Simulation summary

tantalum molybdenum nitride (TaMoN) (space group R3m, no. 160) by PET-OMAD-S (machine-learned potential) → stiffness matrix element C44 98.67 GPa, polycrystalline Poisson's ratio ν (Hill average) 0.345, longitudinal wave speed cL in a polycrystal 5.729 km s⁻¹, vt (polycrystal) 2.789 km s⁻¹, Debye temperature from elastic constants 403.2 K
SrCd2S3 (space group Cmmm) by PET-OMat-S (machine-learned potential) → formation enthalpy -0.86 eV/atom
sodium lanthanum ruthenium oxide (NaLaRu2O6) (space group Amm2, no. 38), +3% biaxial strain in the (001) plane by PBEsol → density of states N(E) averaged over approximately EF ± 0.2 eV 0.635 states/eV per atom, spin polarisation in the vicinity of the Fermi level -5.91 %, maximum spin magnetic moment on a single atom 0.323 μB
cubic BaSnO3 (space group Pm-3m, no. 221) by PBEsol → Debye temperature from elastic constants 500.6 K [experiment: Debye temperature = 522 K (polycrystal, 95% dense, from elastic constants, ultrasonic pulse-echo sound speeds)]
cubic K2SiF6, +3% biaxial strain in the (001) plane by PBEsol → ⟨ε∞⟩ 1.832, static refractive index n(0) averaged over directions 1.353, double refraction (ne − no) -0.003 [experiment: unstrained K2SiF6 (I1_1 type, Fm-3m): refractive index = 1.3391 (at 589 nm)]
WSTe (space group R3m, no. 160), at 2 GPa by PBE+D3(BJ) → unit-cell parameter a 3.304 Å, cell parameter along the c axis 18.75 Å, density 9.653 g/cc, avg. NN distance rNN 2.515 Å, average of the 6 shortest interatomic distances from the W site 2.564 Å
ZnCd2Hg3S3Te3 (space group Cm, no. 8), -0.5% biaxial strain in the (001) plane by PBEsol → volume per atom 28.3 Å3/atom
cadmoselite (CdSe) by rVV10 → volume per atom 30.2 Å3/atom [experiment: volume = 28.05 Å³/atom (diffraction)]
niobium tin oxide (Nb2SnO6) (space group P-3m1, no. 164), at 2 GPa by PBEsol (remark: doubtful) → CBM effective mass 1.55 m0
ordered In0.875Ga0.125P0.125Sb0.875 (space group Cm, no. 8) by RPBE → calculated bandgap 0.00 eV
ordered AlP0.5As0.5 (space group R3m, no. 160), -1.2% biaxial strain in the (0001) plane by PBE (remark: without LO-TO splitting) → highest phonon wavenumber at q = 0 (without LO–TO splitting) 414 cm-1
ordered In0.5Ga0.5S0.125Se0.875 (space group Pm, no. 6), +2.4% uniaxial strain along [010] by r²SCAN+D3(BJ) → maximum first-shell bond length around indium 2.617 Å, mean lateral strain ε_lat -0.608 %
magnesium fluoride (MgF2) (space group Pa-3, no. 205) by r2SCAN → calculated bandgap 8.00 eV [experiment: MgF2 (P42/mnm): optical gap = 11.8 eV (single crystal)]
TaW3Ge2Si6 (space group Cm) by PET-MAD-S 1.6 (machine-learned potential) → formation enthalpy -0.20 eV/atom
CuAu-ordered In0.5Ga0.5Sb, -2% biaxial strain in the (001) plane by PBEsol → calculated bandgap 0.00 eV [experiment: unstrained In0.5Ga0.5Sb (alloy, F-43m): band gap = 0.43 eV]
TiAl (space group P-6m2), +3% biaxial strain in the (0001) plane, other dimensions held by MEAM (force field) → minimum optical phonon frequency ω_min at the Γ point (imaginary modes negative) 226.6 cm-1
ordered SnS1.5Se0.5 (space group Ima2, no. 46), +0.5% biaxial strain in the (001) plane by r2SCAN → calculated bandgap 1.06 eV
Hf-Mn-Al compound Hf2Mn3Al (space group P6_3/mmc, no. 194) by PBE → formation enthalpy -0.32 eV/atom
ordered GaTe0.25Se0.5S0.25 (space group R3m, no. 160), +1.5% biaxial strain in the (0001) plane by PBE+D3(BJ) → volume per atom 25.4 Å3/atom
nickel aluminum arsenide (Ni2AlAs) (space group Pmn2_1, no. 31), +0.8% biaxial strain in the (001) plane by PBE → density of states N(E) averaged over approximately EF ± 0.2 eV 0.315 states/eV per atom, E_strain 1.015 meV per atom, average in-plane stress (tensile positive) 1.540 GPa
rhenium molybdenum oxide (ReMoO6), 2D sheet by PBE → density of states N(E) averaged over approximately EF ± 0.2 eV 0.220 states/eV per atom
bismuth aluminum oxide (Bi3AlO6) (space group R3, no. 146), +3% biaxial strain in the (0001) plane, other dimensions held by PBE → avg. NN distance rNN 2.086 Å, smallest first-neighbour distance of oxygen 1.956 Å, maximum first-shell bond length around oxygen 2.065 Å
Mg2GeSiN4 (space group Pc) by LDA → hole conductivity effective mass (directional harmonic mean) 1.528 m0, G_VRH 96.74 GPa, Hill Young's modulus EH 245.6 GPa
TiSi2C3 (space group P3m1, no. 156), at 10 GPa by PBEsol → volume per atom 10.2 Å3/atom
Cd2AsI (space group R3m), on the lattice of Cd2AsBr by PBE+D3 → calculated bandgap 0.00 eV
ordered ScTa0.5Nb0.5O4 (space group Immm, no. 71) by PBE → CBM effective mass 1.00 m0
BaSrZr2O6 (space group Fm-3m) by r2SCAN → volume per atom 14.6 Å3/atom
In3BN4 (space group P3m1, no. 156) by SevenNet-0 (machine-learned potential) → volume per atom 13.7 Å3/atom
ScAlSi2O7 (space group C2) by MACE-MPA-0 (machine-learned potential) → formation enthalpy -3.16 eV/atom
tantalum vanadium oxide (TaVO5) (space group Pnma, no. 62), -2.4% biaxial strain in the (001) plane by r2SCAN (remark: doubtful) → hole conductivity effective mass (directional harmonic mean) 1.870 m0
Hf3V2CN4 (space group R3m) by PET-OMat-S (machine-learned potential) → minimum optical phonon frequency ω_min at the Γ point (imaginary modes negative) 79.19 cm-1
K3RbSeTe4 (space group Ima2) by PBE0 (remark: doubtful: it includes the strain energy of another functional's geometry) → total energy with respect to the R3m-ordered phase -0.970 meV per atom